{"formula": "stannite Cu2ZnGeS4", "sg": "I-42m", "case": "P = 4 GPa", "xc": "PBE+D3(BJ)", "calculated energy gap [eV]": 0.61, "experiment": "Cu2ZnGeS4 (stannite, I-42m) at ambient pressure: band gap 2.25 eV (300 K, direct)"}
{"formula": "ZrPtS2Se2", "case": "isolated sheet", "xc": "DFT (PBE)", "calculated energy gap [eV]": 0.68}
{"formula": "Mn2NiAuSb2", "sg": "R3m", "case": "P = 6 GPa", "xc": "DFT (PBEsol)", "calculated energy gap [eV]": 0.00}
{"formula": "ordered Sn0.25Si0.75", "sg": "R3m", "case": "ε_biax = +3% in the (0001) plane", "xc": "GW (G₀W₀@PBE)", "remark": "doubtful: the step to a band edge, which was taken from another method's bands, may not hold here", "calculated energy gap [eV]": 0.43}
{"formula": "NbN", "sg": "I41md", "case": "ε_biax = -2.25% in the (001) plane", "xc": "GW (G₀W₀@PBE)", "calculated energy gap [eV]": 0.43, "experiment": "unstrained NbN (δ, cubic, Fm-3m): band gap 0 eV (a metal, no gap)"}
{"formula": "LaPtNiSi2", "sg": "I4mm", "xc": "DFT (PBEsol)", "calculated energy gap [eV]": 0.00}
{"formula": "ordered Hf0.6Zr0.4Se2", "sg": "P-3m1", "case": "ε_biax = +1% in the (0001) plane, all other strains zero", "xc": "HSE06@PBE", "calculated energy gap [eV]": 1.04}
{"formula": "perovskite BaZrS3", "case": "ε_biax = -3% in the (010) plane", "xc": "DFT (PBE)", "calculated energy gap [eV]": 0.75, "experiment": "unstrained BaZrS3 (distorted perovskite, Pnma): band gap 1.83 eV (powder, diffuse reflectance and transmittance)"}
{"formula": "ordered Ge0.5Si0.5O2", "sg": "P321", "xc": "PBE+D3", "calculated energy gap [eV]": 3.98}
{"formula": "CoNi", "sg": "R-3m", "xc": "DFT-LDA", "calculated energy gap [eV]": 0.00}
{"formula": "YSi2TaO8", "sg": "I-4m2", "xc": "DFT (PBE)", "calculated energy gap [eV]": 3.34}
{"formula": "AuBiO2", "sg": "P3m1", "xc": "DFT (PBE)", "calculated energy gap [eV]": 0.90}